Simulation summary

alpha-quartz silicon(IV) oxide [P3$_2$21], external pressure of 8 GPa by HSEsol => theoretical minimum direct band gap 8.328 eV [expt.: SiO2 (P42/mnm) at ambient pressure: optical gap 8.75 eV (single crystal, 290 K, optical absorption threshold)]
cubic BaZrO3 [Pm-3m] by GW (G₀W₀@PBEsol) => theoretical minimum direct band gap 4.998 eV [expt.: smallest direct gap 5.3 eV (cubic perovskite, Gamma-Gamma)]
SnGeSeTe, sheet, -1.6% uniaxial strain in its plane, at right angles to a shortest lattice vector by PBE+D3(BJ) => theoretical minimum direct band gap 0.823 eV
hafnium titanate (HfTiO$_4$) [C2/m] by PBE => theoretical minimum direct band gap 3.037 eV
Sc$_3$AlN$_4$ [P4/mmm], -2.4% strain applied along the [110] axis by r2SCAN => theoretical minimum direct band gap 0.398 eV
rock-salt indium mononitride [Fm$\bar{3}$m] by r2SCAN => theoretical minimum direct band gap 1.249 eV [expt.: InN (P63mc): band gap 0.7 eV (photoluminescence)]
YAl5N6 [P-3m1], at 12 GPa by PBEsol (remark: doubtful: the gap is so narrow that the bands may be crossed or inverted) => theoretical minimum direct band gap 1.071 eV
AlB7N8 [Cm], +3% biaxial strain in the (001) plane by r2SCAN => theoretical minimum direct band gap 4.669 eV
AlB2N2P [Cm], -1.5% uniaxial strain along [001] by GW (G₀W₀@PBE) => theoretical minimum direct band gap 2.894 eV
InGaN$_2$ [Cm] by PBE => theoretical minimum direct band gap 0.346 eV [expt.: In0.5Ga0.5N (alloy, wurtzite, P63mc): band gap 1.75 eV (film, 295 K, optical absorption)]
2H-molybdenum(IV) telluride [P6$_3$/mmc], +0.5% strain applied along the [11$\bar{2}$0] axis by rev-vdW-DF2 => theoretical minimum direct band gap 0.984 eV [expt.: MoTe2 (P63/mmc): smallest direct gap 1.06 eV (roughly, as the A exciton's energy, at an unstated temperature, by spectroscopic ellipsometry, on exfoliated multilayer flakes)]
indium metaphosphate (InP$_3$O$_9$) [Cc] by PBE0@PBE => theoretical minimum direct band gap 7.066 eV
antifluorite disodium selenide, ε$_{biax}$ = +2% in the (110) plane by GLLB-SC => theoretical minimum direct band gap 4.650 eV
HfSSe [P2/m] by HSE06@PBE => theoretical minimum direct band gap 1.486 eV
La2YTaO7 [Cmmm], at 2.5 GPa by HSE06@PBE => theoretical minimum direct band gap 4.880 eV
titanium(IV) oxide-II [Pbcn] by PBE => theoretical minimum direct band gap 2.735 eV [expt.: TiO2 (anatase, I41/amd): smallest direct gap 3.98 eV (experiment quoted from earlier work)]
In$_3$AlN$_4$ [C2/m], -1% strain applied along the [001] axis by HSE06@PBE => theoretical minimum direct band gap 2.378 eV
GeSb$_2$S$_2$Te$_2$ [Cm], external pressure of 1 GPa by r2SCAN (remark: doubtful: the gap is so narrow that the bands may be crossed or inverted) => theoretical minimum direct band gap 0.102 eV
CsKPdBr$_4$ [Pmmm], +2.25% shear deformation between [100] and [010] by HSE06 => theoretical minimum direct band gap 2.571 eV
ideal beta-cristobalite germanium(IV) oxide by PBEsol => theoretical minimum direct band gap 2.824 eV [expt.: GeO2 (rutile, P42/mnm): band gap 4.6 eV (single crystal, spectroscopic ellipsometry)]
In$_3$AlO$_6$ [R3], +1.5% strain applied along the [1$\bar{1}$00] axis by PBE0@PBE => theoretical minimum direct band gap 4.079 eV
Pb$_2$WO$_5$ [C2/m] by PBE => theoretical minimum direct band gap 3.141 eV [expt.: Pb2WO5 (C2/c): band gap 3.4 eV (powder, UV/Vis reflectance edge)]
Ge3N4 [I-43d] by PBE0@PBE => theoretical minimum direct band gap 4.094 eV
yttrium monoaluminate (YAlO$_3$) [R$\bar{3}$c], ε$_{biax}$ = +0.5% in the (0001) plane by HSE06@PBE => theoretical minimum direct band gap 7.053 eV
Pb2SnTi3O9 [P4/mmm] by LDA => theoretical minimum direct band gap 1.352 eV
Hf2TiSnS8 [Cm], +3% biaxial strain in the (100) plane, other dimensions held by PBE+D3(BJ) => theoretical minimum direct band gap 0.640 eV
GaBAl$_4$N$_6$ [Cm] by HSE06@PBE => theoretical minimum direct band gap 5.282 eV
Ga2AlP3 [I-4m2], at 8 GPa by LDA => theoretical minimum direct band gap 1.577 eV
Mg$_3$F$_2$Br$_4$ [I4/mmm], ε$_{biax}$ = -1.2% in the (001) plane by PBEsol => theoretical minimum direct band gap 3.361 eV
Li4TeO5 [P-1], -1.5% biaxial strain in the (010) plane by PBE => theoretical minimum direct band gap 2.923 eV
rock-salt sodium bromide [Fm$\bar{3}$m] by GW (G₀W₀@PBE) => theoretical minimum direct band gap 6.765 eV [expt.: band gap 7.5 eV (NaCl structure)]
Rb6Cl5Br [Cmmm] by HSE06 => theoretical minimum direct band gap 5.866 eV